Simulation summary

crystal  symmetry  system  theory  result  measured
BaFe<sub>2</sub>As<sub>4</sub>O<sub>14</sub>  C2/c, #15  on the lattice of BaFe2P4O14  HSE  magnetic moment 0.5 μB/atom  -
FePd8Cu2  C2/m  -  MACE-MPA-0 (machine-learned potential)  lowest optical phonon at the zone centre (negative if imaginary) 82.20 cm⁻¹  -
Ag6InSb  I4/mmm  -  HSE  elastic constant C33 99.62 GPa; elastic constant C44 33.40 GPa; Poisson's ratio (Hill average) 0.386; longitudinal speed of sound in a polycrystal 3.260 km/s; transverse speed of sound in a polycrystal 1.406 km/s; elastic Debye temperature 175.5 K  -
CrSeBr  C2/m  spins parallel  GW (G₀W₀@r2SCAN)  computed band gap 2.0 eV  -
Pb<sub>2</sub>SiC  R3m, #160  -  r2SCAN+SOC  volume 22 Å³/atom  -
MgAu2SiS2Se2  C2  -  GGA-PBEsol  lowest optical phonon at the zone centre (negative if imaginary) 41.15 cm⁻¹; mean electronic relative permittivity 7.887; long-wavelength refractive index (mean over directions) 2.808  -
CoNi<sub>3</sub>Cu<sub>2</sub>  P-3m1, #164  -  optB88-vdW  density of states within about 0.4 eV of the Fermi level 1.140 states/eV per atom; spin polarisation near the Fermi level -60.88 %; largest spin moment on one atom 1.610 μB  -
GdOH  R-3m, #166  +3% biaxial strain in the (0001) plane, other dimensions held  HSE  hole mass (harmonic mean over directions) 0.817 m_e; largest spin moment on one atom 6.849 μB  -
rhombohedral Cd4 Ce1 La3 Pd8  R-3m, rhombohedral  -  MS-B86bl  formation energy -0.6 eV/atom  -
C<sub>4</sub>H<sub>4</sub>GaI<sub>3</sub>N<sub>2</sub>  P-1, #2  at 2 GPa  r2SCAN+D3(BJ)  lattice constant a 6.869 Å; lattice constant b 8.960 Å; lattice constant c 9.000 Å; density 3.695 g/cm³; mean distance to the nearest neighbour 1.489 Å; shortest distance from N to its first shell of neighbours 1.330 Å  C4H4GaI3N2 (P-1): a = 7.149, b = 9.399, c = 9.517 Å (single crystal, 123 K, single-crystal X-ray diffraction, on the paper's own axes)
TiCo<sub>6</sub>Ge<sub>5</sub>  Cmmm, #65  -  HSEsol  computed band gap 0.0 eV  -
LaCoAl<sub>6</sub>  P4/mmm, #123  -  HSE  volume 18 Å³/atom  -